Computed values

Q: What does r2SCAN meta-GGA give for a neutral oxygen monovacancy in triclinic Mg2V2O7 (O-rich chemical potentials)?
A: The energy of formation is 3.8 eV.

Task: estimate the RPBE result for Ti2SiC MAX phase (10-10).
Answer: energy of hydrogen adsorption with the revised Perdew–Burke–Ernzerhof (RPBE) functional 0.029 eV

Task: estimate the r²SCAN+rVV10 result for ZnIn2GeN4 in No. 31.
Answer: elastic shear modulus 72 GPa and modulus of elasticity 188 GPa

Q: What does r²SCAN+rVV10 give for ScInTe3 in No. 12?
A: The bulk modulus B is 40 GPa.

Task: estimate the derived from a search for surface states (r²SCAN) result for zircon ScVO4.
Answer: surface-to-bulk band gap ratio (semilocal DFT) 91 %

Q: What does r2SCAN meta-GGA give for Zr3Sn2 (221) in No. 127?
A: The specific surface energy is 1.5 J/m².

Q: What does r²SCAN+rVV10 give for chalcopyrite-type ZnSnSb2?
A: The calculated direct gap E_g^dir is 0.25 eV and the bandgap calculated with spin–orbit coupling (SOC) is 0.00 eV.
Experimentally, it has a band gap of 0.4 eV (chalcopyrite, 298 K) and a band gap of 0.4 eV.

Q: What does r²SCAN+rVV10 give for Y2SiTe in I41/amd?
A: The elastic shear modulus is 43 GPa and the modulus of elasticity is 106 GPa.

Q: What does G₀W₀@r²SCAN give for scheelite-type CaWO4?
A: The calculated smallest vertical QP gap minus fundamental QP gap (G₀W₀ without e–h interaction) is 0.00 eV.

Task: estimate the r2SCAN meta-GGA result for Ca5Si2 in C2/c (no spin).
Answer: calculated energy band gap 0.0 eV

Task: estimate the r2SCAN meta-GGA result for Ruddlesden–Popper Ba3Sn2O7.
Answer: net spin moment 0.0 μB per atom

Task: estimate the r2SCAN meta-GGA result for Y2C2S in C2/c.
Answer: atomic volume 17 Å3/atom